Computed values

Q: What does PET-MAD-S 1.6+D3(BJ) (machine-learned potential) give for RbBe2F5 (C2)?
A: The formation energy is -3.5 eV/atom.

Q: What does AM05 give for ScNbV2P2 (I4mm, tetragonal) (remark: doubtful: it includes the strain energy of another functional's geometry)?
A: The formation energy is -1.0 eV/atom.

Q: What does optB88-vdW give for NbAsS (Immm)?
A: The formation energy is -0.8 eV/atom.

Q: What does r2SCAN+rVV10 give for Sc3PdN (I4/mcm, tetragonal) (remark: doubtful: it includes the strain energy of another functional's geometry)?
A: The formation energy is -1.3 eV/atom.

Task: estimate the PET-OMat-S (machine-learned potential) result for CsAgSnCl6 (P312, trigonal).
Answer: formation energy -1.3 eV/atom

Q: What does rev-vdW-DF2 give for BaCaBiBr (R-3m, rhombohedral)?
A: The formation energy is -1.5 eV/atom.

Q: What does DFT-LDA give for InScAl3Sb5 (Imm2, orthorhombic) (remark: doubtful: it includes the strain energy of another functional's geometry)?
A: The formation energy is -0.1 eV/atom.

Q: What does MS-PBEl give for Ti2NiH2 (I4/mmm)?
A: The formation energy is -0.4 eV/atom.

Experiment gives NbCr2 (Fd-3m) a formation enthalpy of -8.701 kJ/mol, or -0.03006 eV/atom (drop solution calorimetry).
Task: estimate the DFT (PBEsol) result for C15 NbCr2.
Answer: formation energy 0.0 eV/atom

Task: estimate the MS0 result for InScCu4 (F-43m, cubic).
Answer: formation energy -0.3 eV/atom

Q: What does DFT-LDA give for Y4O (Pm-3m, cubic)?
A: The formation energy is -1.3 eV/atom.

Q: What does rSCAN give for YRu2P2 (I4/mmm)?
A: The formation energy is -1.1 eV/atom.